Al2BiLaO6 (P4/nbm) by LDA (remark: doubtful: it includes the strain energy of another functional's geometry) → E_f -2.96 eV atom⁻¹
GeZn2 (Fm-3m) by LDA → lowest zone-centre optic mode frequency (negative when imaginary) 126.1 cm-1
carborundum (Pmm2), (010) biaxial strain, ε = +2.4% by revPBE → density of states N(E) averaged over approximately EF ± 0.2 eV 0.145 states/eV per atom
CaNb2O6Pb (P4/mmm) by WC → E_f -2.62 eV atom⁻¹
In4NPAs2 (Cm) by PBE → energy per atom referenced to the Pm-ordered phase with 62% unlike pairs 14.80 meV/atom
Mo3S5Te, 2D form, under an in-plane biaxial strain of +0.5% by HSE06@PBE → calculated band gap 2.12 eV
yttrium triiodide, 2D form, lattice fixed to that of SbI3 by PBE → lowest zone-centre optic mode frequency (negative when imaginary) 29.08 cm-1
cadmium(II) sulfide (P63/mmc) by PET-OMat-S (machine-learned potential) → volume 21.2 A^3/atom [experiment: CdS (F-43m): volume = 24.81 Å³/atom (diffraction)]
Ga8S3Se3Te2 (P3m1) by LDA → volume 23.8 A^3/atom
Mo2NbS8Ti (P3m1), (0001) biaxial strain, ε = -1% by PBE+D3(BJ) → lattice constant a 3.190 Å, unit cell dimension c 23.87 Å, mass density 4.652 g/cm3, mean distance to the closest neighbouring atom 2.413 Å, shortest S nearest-neighbour distance 2.393 Å, first-shell S bond distance (max.) 2.444 Å
CdCuMg2 (Fm-3m) by PBEsol → volume 17.6 A^3/atom
ScZrVMn (Pmmm), +6.75% shear strain between [100] and [010] by LDA (remark: not the ground state) → calculated band gap 0.00 eV
Ta2Nb4AsP5 (Cm), +1% uniaxial strain along [010] by PBEsol → volume 15.8 A^3/atom
Nb3AsP2 (Cm), +1% biaxial strain in the (010) plane by r2SCAN → first-shell P bond distance (max.) 2.579 Å, out-of-plane strain ε⊥ for the (010) orientation -0.861 %
Hg6SSe4Te (P3m1) by Stillinger-Weber (force field) → bulk elastic modulus 51 GPa
In2GaAl2Sb5 (Cm) by PBEsol → directional harmonic mean hole mass ⟨1/mh*⟩⁻¹ 0.075 m_e
PtS6TiZr, 2D form, under an in-plane biaxial strain of +3% by r2SCAN → E_vac − E_CBM 5.37 eV
tantalum(III) nitride (P63/mmc), (0001) biaxial strain, ε = -1.5% by optB88-vdW → lowest zone-centre optic mode frequency (negative when imaginary) 147.4 cm-1
HfN (P63/mmc) by PBE → lowest zone-centre optic mode frequency (negative when imaginary) 122.1 cm-1
hexagonal-diamond germanium, +3.6% [11-20]/[0001] shear strain by r2SCAN (remark: without LO-TO splitting) → maximum zone-center phonon frequency (no LO-TO splitting) 299 cm-1 [experiment: unstrained Ge (4-layer polytype, P63/mmc): highest zone-centre phonon = 299 cm⁻¹ (powder, Raman)]
Al4MgO8Zn (F-43m), (111) biaxial strain, ε = +1.5% by CHGNet 0.3.0 (machine-learned potential) → volume 9.9 A^3/atom
WMo3O12 (Pm) by PBE → me* 0.87 m_e
HfSnSi (Fdd2), at 1.5 GPa by PBEsol → calculated band gap 0.00 eV
CrF5Ga (Immm), (010) biaxial strain, ε = +4.5% by PBEsol → magnetic moment per atom 0.57 μ_B/atom